First-principles data

At the r2SCAN+U level, CuMgCoO3 (space group P21/m) shows a computed least direct gap of 1.15 eV.
At the r2SCAN level, SrW$_{2}$O$_{7}$ (space group Cmc2$_{1}$, no. 36) shows a density of 6.90 g/cm³, an energy above competing phases of 84 meV/atom and a cohesive energy of 6.34 eV/atom.
According to r2SCAN, Sc$_{2}$ZrTaN$_{5}$ (space group P-1, no. 2) has a computed least direct gap of 0.66 eV.
At the r2SCAN+rVV10 level, rocksalt lanthanum monophosphide shows an energy of formation of -1.82 eV per atom. Measurements on it find a formation enthalpy of -72.2 kcal/mol (NaCl type).
At the r2SCAN+rVV10 level, MoNSeO$_{7}$ (space group P-1, no. 2) shows a net moment of 0.00 μB per atom.
According to HSE06, PbGeTe$_{2}$ (space group R3m, no. 160) has a computed least direct gap of 1.14 eV.
At the r2SCAN+rVV10 level, Co$_{2}$PdBi (space group P4/nmm, no. 129) shows an energy of formation of 0.17 eV per atom.
According to r2SCAN+rVV10, the (101) surface of Li5MgSbTe2 (space group Imm2) has a surface energy of 0.44 J/m².
According to r2SCAN, AlSi$_{3}$N$_{5}$ (space group P2$_{1}$/m, no. 11) has an energy of formation of -1.30 eV per atom.
According to r2SCAN, Al$_{4}$SiC$_{2}$ (space group R-3m, no. 166) has a volume of 14.1 Å³ per atom.
At the r2SCAN level, Mn$_{2}$NiGe$_{2}$ (space group P-6m2, no. 187) shows a shear modulus of 69 GPa and a Young's modulus of 171 GPa.
At the r2SCAN+U level, AlV2O4 (space group Cm) shows a volume of 10.1 Å³ per atom. Measurements on AlV2O4 (Fd-3m) find a volume of 9.82 Å³/atom (diffraction).
According to r2SCAN, CrRh$_{2}$Pt (space group P4/mmm, no. 123) has a shear modulus of 135 GPa and a Young's modulus of 340 GPa.
At the r2SCAN level, PdAl$_{2}$O$_{4}$ (palladium aluminate) (space group C2/m, no. 12) shows a net moment of 0.00 μB per atom.
At the an optimally tuned hybrid with spin-orbit coupling level, K9SrMo5TcO24 (space group P1) shows a computed band gap of 5.87 eV.
According to r2SCANh, Cs$_{9}$In$_{5}$Si$_{7}$O$_{26}$ (space group R3, no. 146) has a volume of 17.3 Å³ per atom.